Simulation summary

As measured, CaH2 (Pnma) has a volume of 12.25 Å³/atom (150 K, diffraction). We ran GGA-PBEsol on cotunnite-type CaH2 (Pnma) and found that its volume is 11 Å³ per atom.

We ran SevenNet-0 (machine-learned potential) on Sn3GeTe4 (Pm-3m) and found that its volume is 31 Å³ per atom.

When Ca2BiTaO6 (Pmm2) is calculated with SevenNet-0 (machine-learned potential), the volume is 17 Å³ per atom.

Measurements on AgGaTe2 (I-42d) find a volume of 29.51 Å³/atom (diffraction). We ran GGA-PBEsol on AgGaTe2 (Pmn2_1) and found that its volume is 30 Å³ per atom.